DFT results

1. D023 zirconium trialuminide, biaxially strained by -2% in the (001) plane: SevenNet-l3i5 (machine-learned potential) average volume per atom 17.1 A^3/atom [observed: unstrained ZrAl3 (I4/mmm): volume = 17.26 Å³/atom (diffraction)]
2. ordered Hf0.75Zr0.25O2 [P-42m], biaxially strained by +0.8% in the (001) plane: CHGNet 0.3.0 (machine-learned potential) average volume per atom 11.5 A^3/atom
3. niobium nitride [P6_3mc]: PET-OMAD-S (machine-learned potential) average volume per atom 12.8 A^3/atom [observed: NbN (Fm-3m): volume = 10.57 Å³/atom (diffraction)]
4. lead zirconium titanium oxide Pb3ZrTi2O9 [Cmm2]: DFT-PBEsol average volume per atom 13.2 A^3/atom
5. CsNbO3 [Amm2]: MACE-MPA-0+D3(BJ) (machine-learned potential) average volume per atom 18.9 A^3/atom [observed: CsNbO3 (P21/c): volume = 18.67 Å³/atom (diffraction)]
6. MnP-type nickel monosilicide, at p = 1.5 GPa: DFT-PBEsol average volume per atom 11.7 A^3/atom [observed: NiSi (Pnma) at ambient pressure: volume = 12.15 Å³/atom (diffraction)]
7. paraelectric lithium niobate, at p = 16 GPa: DFT-PBEsol average volume per atom 9.7 A^3/atom [observed: LiNbO3 (R-3c) at ambient pressure: volume = 10.29 Å³/atom (diffraction)]
8. IrAg2CuAl2 intermetallic [P-4m2], at p = 16 GPa: MACE-MPA-0 (machine-learned potential) average volume per atom 16.2 A^3/atom